Simulation summary

SrTa2S6 (C2/m) / r²SCAN+rVV10 / modulus of rigidity: 19.1 GPa / elastic modulus (E): 50.5 GPa / Poisson's ratio (μ): 0.32 / density ρ: 4.68 g cm⁻³ / bulk modulus: 45.9 GPa / universal elastic anisotropy index: 1.8
Zr2CN (C2/c) / r2SCAN / modulus of rigidity: 183 GPa / elastic modulus (E): 440 GPa / Poisson's ratio (μ): 0.20 / density ρ: 6.88 g cm⁻³ / bulk modulus: 247 GPa / universal elastic anisotropy index: 0.03
lanarkite-type dilead molybdate / r2SCAN / modulus of rigidity: 16.1 GPa / elastic modulus (E): 41.9 GPa / Poisson's ratio (μ): 0.30 / density ρ: 7.01 g cm⁻³ / bulk modulus: 33.5 GPa / universal elastic anisotropy index: 2.2; vs lab value: density = 7.1 g/cm³ (single crystal)
Zn3Pt2NiLa3 (P-62m, hexagonal) / r2SCAN / modulus of rigidity: 25.5 GPa / elastic modulus (E): 69.5 GPa / Poisson's ratio (μ): 0.36 / density ρ: 9.24 g cm⁻³ / bulk modulus: 81.8 GPa / universal elastic anisotropy index: 0.76
Nb2MnIn (P4/mmm) / r2SCAN / modulus of rigidity: 60.7 GPa / elastic modulus (E): 158 GPa / Poisson's ratio (μ): 0.31 / density ρ: 8.19 g cm⁻³ / bulk modulus: 135 GPa / universal elastic anisotropy index: 3.2
Rh3NiTi4 (P4/mmm, tetragonal) / r2SCAN / modulus of rigidity: 50.9 GPa / elastic modulus (E): 141 GPa / Poisson's ratio (μ): 0.38 / density ρ: 8.07 g cm⁻³ / bulk modulus: 198 GPa / universal elastic anisotropy index: 0.09
Sr2Pd2In (C2/c) / r2SCAN / modulus of rigidity: 23.6 GPa / elastic modulus (E): 61.8 GPa / Poisson's ratio (μ): 0.31 / density ρ: 6.50 g cm⁻³ / bulk modulus: 54.5 GPa / universal elastic anisotropy index: 0.24
WGaInO6 (P-31c, trigonal) / r2SCAN / modulus of rigidity: 77.6 GPa / elastic modulus (E): 204 GPa / Poisson's ratio (μ): 0.31 / density ρ: 7.54 g cm⁻³ / bulk modulus: 176 GPa / universal elastic anisotropy index: 0.20
NiHo2BaO5 (Immm, orthorhombic) / r²SCAN+U / modulus of rigidity: 79.3 GPa / elastic modulus (E): 202 GPa / Poisson's ratio (μ): 0.28 / density ρ: 8.28 g cm⁻³ / bulk modulus: 150 GPa / universal elastic anisotropy index: 0.61
NbSr3LiO6 (R-3c, rhombohedral) / r2SCAN / modulus of rigidity: 52.2 GPa / elastic modulus (E): 134 GPa / Poisson's ratio (μ): 0.28 / density ρ: 4.92 g cm⁻³ / bulk modulus: 101 GPa / universal elastic anisotropy index: 0.27
RhMgY2O6 (P2_1/c, monoclinic) / r2SCAN / modulus of rigidity: 83.5 GPa / elastic modulus (E): 217 GPa / Poisson's ratio (μ): 0.30 / density ρ: 5.88 g cm⁻³ / bulk modulus: 178 GPa / universal elastic anisotropy index: 0.21
RuFeLa2As2O2 (P-4m2, tetragonal) / r2SCAN / modulus of rigidity: 45.9 GPa / elastic modulus (E): 119 GPa / Poisson's ratio (μ): 0.29 / density ρ: 7.06 g cm⁻³ / bulk modulus: 93.2 GPa / universal elastic anisotropy index: 0.33
bixbyite neodymium(III) oxide / r2SCAN / modulus of rigidity: 52.4 GPa / elastic modulus (E): 139 GPa / Poisson's ratio (μ): 0.33 / density ρ: 6.47 g cm⁻³ / bulk modulus: 133 GPa / universal elastic anisotropy index: 0.16; vs lab value: density = 6.29 g/cm³ (C, phase obtained by shock compression); Nd2O3 (P-3m1): bulk modulus = 142 GPa (XRD under pressure)
Zn2AgSr2 (C2/m, monoclinic) / r2SCAN / modulus of rigidity: 13.6 GPa / elastic modulus (E): 35.6 GPa / Poisson's ratio (μ): 0.31 / density ρ: 4.90 g cm⁻³ / bulk modulus: 29.6 GPa / universal elastic anisotropy index: 0.33
SnIn2Pt2PdY3 (Amm2, orthorhombic) / r2SCAN / modulus of rigidity: 45.8 GPa / elastic modulus (E): 120 GPa / Poisson's ratio (μ): 0.31 / density ρ: 9.50 g cm⁻³ / bulk modulus: 108 GPa / universal elastic anisotropy index: 0.92
SrY2PtO5 (P4/mbm) / r2SCAN / modulus of rigidity: 47.8 GPa / elastic modulus (E): 129 GPa / Poisson's ratio (μ): 0.35 / density ρ: 7.34 g cm⁻³ / bulk modulus: 147 GPa / universal elastic anisotropy index: 1.7
PtS-type platinum monoxide / r2SCAN / modulus of rigidity: 45.3 GPa / elastic modulus (E): 127 GPa / Poisson's ratio (μ): 0.40 / density ρ: 13.6 g cm⁻³ / bulk modulus: 205 GPa / universal elastic anisotropy index: 1.4; vs lab value: density = 14.1 g/cm³
AlFeMn2C (P4/mmm, tetragonal) / r2SCAN / modulus of rigidity: 82.8 GPa / elastic modulus (E): 207 GPa / Poisson's ratio (μ): 0.25 / density ρ: 5.69 g cm⁻³ / bulk modulus: 136 GPa / universal elastic anisotropy index: 0.39
TaTiCu6S8 (P-4m2, tetragonal) / r2SCAN / modulus of rigidity: 24.1 GPa / elastic modulus (E): 60.2 GPa / Poisson's ratio (μ): 0.25 / density ρ: 4.37 g cm⁻³ / bulk modulus: 40.5 GPa / universal elastic anisotropy index: 0.70
germania (I-42d, tetragonal) / r2SCAN / modulus of rigidity: 19.1 GPa / elastic modulus (E): 46.8 GPa / Poisson's ratio (μ): 0.22 / density ρ: 3.62 g cm⁻³ / bulk modulus: 27.5 GPa / universal elastic anisotropy index: 0.90; vs lab value: GeO2 (amorphous): Young's modulus = 43 GPa; GeO2 (amorphous, vitreous): Poisson's ratio = 0.197 (298 K); GeO2 (rutile structure, P42/mnm): bulk modulus = 257.6 GPa (298 K, adiabatic); GeO2 (tetragonal, P42/mnm): shear modulus = 150 GPa (isotropic average); GeO2 (α): density = 6.239 g/cm³
IrPtSe4 (P2/m, monoclinic) / r²SCAN+rVV10 / modulus of rigidity: 37.6 GPa / elastic modulus (E): 95.6 GPa / Poisson's ratio (μ): 0.27 / density ρ: 9.68 g cm⁻³ / bulk modulus: 59.3 GPa / universal elastic anisotropy index: 1.7
YBi3V4O16 (C222) / r2SCAN / modulus of rigidity: 41.2 GPa / elastic modulus (E): 112 GPa / Poisson's ratio (μ): 0.35 / density ρ: 5.78 g cm⁻³ / bulk modulus: 124 GPa / universal elastic anisotropy index: 3.5
orthorhombic calcium titanium oxide (Pnma, orthorhombic) / r2SCAN / modulus of rigidity: 113 GPa / elastic modulus (E): 283 GPa / Poisson's ratio (μ): 0.25 / density ρ: 4.05 g cm⁻³ / bulk modulus: 191 GPa / universal elastic anisotropy index: 0.04; vs lab value: shear modulus = 104 GPa (perovskite, isotropic aggregate value), Poisson's ratio = 0.25 (perovskite), density = 4.1 g/cm³ (orthorhombic), bulk modulus = 177 GPa (perovskite, isotropic aggregate)
GaPdMg4 (I422, tetragonal) / r2SCAN / modulus of rigidity: 22.6 GPa / elastic modulus (E): 60.7 GPa / Poisson's ratio (μ): 0.34 / density ρ: 3.95 g cm⁻³ / bulk modulus: 63.7 GPa / universal elastic anisotropy index: 5.4